Zn2SSe (R3m, no. 160) by GGA-PBEsol -> volume per atom 20.8 Å^3/atom
Pb2HfNbO6 (lead hafnium niobium oxide) (P4/mmm, no. 123) by GGA-PBE -> volume per atom 14.0 Å^3/atom
TaMoS2Se2 (P-6m2, no. 187), under biaxial strain of -3% in the (0001) plane by PBE+D3(BJ) -> volume per atom 18.3 Å^3/atom
W3GeSi5 (Cm), +1.2% biaxial strain in the (001) plane by GGA-PBEsol -> volume per atom 13.9 Å^3/atom
rock-salt NaCl (Fm-3m) by PBE+D3(BJ) -> volume per atom 21.8 Å^3/atom [expt.: volume 22.19 Å³/atom (diffraction)]
niobium phosphide (NbP) (I41md, no. 109), under biaxial strain of +3% in the (110) plane by GGA-PBE -> volume per atom 16.7 Å^3/atom
Sn2GeTe3 (P-3m1, no. 164) by GGA-PBEsol -> volume per atom 29.1 Å^3/atom
AuGaSeTe (P4/mmm, no. 123) by GGA-PBEsol -> volume per atom 22.1 Å^3/atom
InGaN2 (indium gallium nitride) (P3m1, no. 156) by MACE-MPA-0 (machine-learned potential) -> volume per atom 13.8 Å^3/atom
Pd8Ge3Si (Pmm2, no. 25), pressurized to 16 GPa by GGA-PBEsol -> volume per atom 13.4 Å^3/atom
In3Al3N2As4 (P3m1, no. 156) by MACE-MPA-0 (machine-learned potential) -> volume per atom 21.5 Å^3/atom
NdCo4B4 (neodymium cobalt boride) (P42/n, no. 86) by GGA-PBE -> volume per atom 10.5 Å^3/atom [expt.: volume 10.61 Å³/atom (diffraction)]